{"compound": "cesium platinum fluoride Cs2PtF5", "space_group": "P4/mmm", "method": "PET-MAD-S 1.6 (machine-learned potential)", "V/N [Å³ per atom]": 22.2}
{"compound": "In6Al2Sb3As5", "space_group": "R3m", "system": "at 2 GPa", "method": "DFT (r2SCAN)", "length of lattice vector a [Å]": 4.318, "cell parameter along the c axis [Å]": 84.80, "ρ_calc [g/cm³]": 5.395, "mean nearest-neighbour distance [Å]": 2.606, "shortest In–X distance (X in the first shell) [Å]": 2.604, "largest In–ligand distance in the first coordination shell [Å]": 2.793}
{"compound": "87R-SiC", "system": "-2.4% biaxial strain in the (11-20) plane", "method": "DFT (r2SCAN)", "theoretical E_gap [eV]": 2.04, "experiment": "unstrained SiC (4H, P63mc): band gap 3.2 eV (scanning tunnelling spectroscopy)"}
{"compound": "AlB3N3As", "space_group": "Pm", "method": "LAK", "electronic density of states near the Fermi level (within about 0.2 eV) [states/eV per atom]": 0.123}
{"compound": "gold chloride AuCl3", "space_group": "P21/c", "system": "-1% biaxial strain in the (001) plane", "method": "DFT (LDA)", "electron effective mass m* [m₀]": 2.31}
{"compound": "ZrNi3Ge2Si2", "space_group": "Pm", "system": "+1.8% shear strain between [010] and [100]", "method": "DFT (r2SCAN)", "electronic density of states near the Fermi level (within about 0.2 eV) [states/eV per atom]": 0.368, "energy relative to the unstrained structure [meV per atom]": 0.865, "tangential stress [GPa]": 1.078}
{"compound": "Sc2PSe", "space_group": "Pmmn", "system": "+1.5% biaxial strain in the (001) plane", "method": "DFT (PBEsol)", "electronic density of states near the Fermi level (within about 0.2 eV) [states/eV per atom]": 0.347, "energy relative to the unstrained structure [meV per atom]": 5.225, "avg. in-plane stress (+ = tension) [GPa]": 2.833}
{"compound": "fcc Kr", "space_group": "Fm-3m", "method": "HSE12", "electron effective mass m* [m₀]": 0.46, "experiment": "electron mass 0.5 m_e (solid, from Wannier series of methyl iodide impurity, impurity absorption spectra)"}
{"compound": "palladium platinum silicide PdPt3Si4", "space_group": "Cc", "method": "DFT (r2SCAN)", "ρ_calc [g/cm³]": 11.13, "mean nearest-neighbour distance [Å]": 2.420, "length of lattice vector a [Å]": 7.164, "b [Å]": 11.20, "cell parameter along the c axis [Å]": 6.969, "cell angle beta (conventional cell) [degrees]": 120.9}
{"compound": "MgNi2Te3", "space_group": "P6322", "system": "+1.6% biaxial strain in the (0001) plane, other dimensions held", "method": "hybrid DFT (HSE06)", "theoretical E_gap [eV]": 0.00}
{"compound": "SnZn3S2Se2", "space_group": "Cmm2", "method": "PBEsol+D3(BJ)", "remark": "doubtful: it relaxed to a cell whose proportions differ from the given one's by over 8%", "hole conductivity effective mass (directional harmonic mean) [m₀]": 0.663, "Hill-averaged shear modulus GH [GPa]": 18.50, "Hill Young's modulus EH [GPa]": 49.95, "Voigt-Reuss-Hill Poisson ratio ν_VRH": 0.350, "vL (polycrystal) [km/s]": 3.937}
{"compound": "Eu-Mg-La compound EuMg2La", "space_group": "Fm-3m", "method": "HSE12", "theoretical E_gap [eV]": 0.00}